Calculated properties

GeSiN₂O (Cm), neutral Si vacancy defect, 30-atom supercell; PBEsol (remark: doubtful); largest local magnetic moment (spin contribution) 0.387 μ_B
tetragonal ZrO₂, neutral Li in an interstitial position, 24-atom supercell; r2SCAN+rVV10; largest local magnetic moment (spin contribution) 0.082 μ_B
Sr₂TiMnO₆ (Fm-3m); PBEsol (remark: not the ground state); largest local magnetic moment (spin contribution) 2.575 μ_B
LiF₂H (R-3m), S-on-F substitution, 1 out of 16; PBE (remark: doubtful); largest local magnetic moment (spin contribution) 0.157 μ_B
Ca₁₆SCl₃₁ (R3m); r2SCAN+D3(BJ)-ATM; largest local magnetic moment (spin contribution) 0.650 μ_B
siderite (FeCO3) (R-3c); HSE06; largest local magnetic moment (spin contribution) 3.533 μ_B; vs experiment: ordered moment 5 μB (calcite type, for Fe, neutron diffraction)
rhombohedral BiFeO₃ (R3c); RPBE; largest local magnetic moment (spin contribution) 3.799 μ_B; vs experiment: ordered moment 3.7 μB (perovskite, for Fe, neutron diffraction)
stranskiite (CuZn₂As₂O₈), (001)-oriented surface, t_film = 12.6 Å; PBEsol; largest local magnetic moment (spin contribution) 0.602 μ_B
YAlO₃ (R32), N-on-O substitution (next to 2 Al and 2 Y), 16.7% N doping; r2SCAN (remark: doubtful); largest local magnetic moment (spin contribution) 0.530 μ_B
BaMnO₃ (P6₃mc); PW91; largest local magnetic moment (spin contribution) 2.718 μ_B; vs experiment: BaMnO3 (P63/mmc): ordered moment 1.31 μB (for Mn, 1.7 K, neutron powder diffraction)
β-AlH₃, neutral H vacancy defect, 64-atom supercell; PBEsol; largest local magnetic moment (spin contribution) 0.060 μ_B
HfTiO₄ (I-4m2), neutral H in an interstitial position, 30-atom supercell; PBE (remark: doubtful); largest local magnetic moment (spin contribution) 0.309 μ_B
MgZn2O3 (Cmc21), N substituting for O (next to 2 Mg and 2 Zn), 5.56% N; PBEsol (remark: doubtful); largest local magnetic moment (spin contribution) 0.426 μ_B
α-CuInSe₂, neutral Cu-on-Se antisite, 32-atom supercell; r2SCAN; largest local magnetic moment (spin contribution) 0.088 μ_B
body-centered tetragonal C, neutral F in an interstitial position, 32-atom supercell; r2SCAN; largest local magnetic moment (spin contribution) 0.151 μ_B
MgNi₂O₃ (P-3m1); PBEsol; largest local magnetic moment (spin contribution) 0.318 μ_B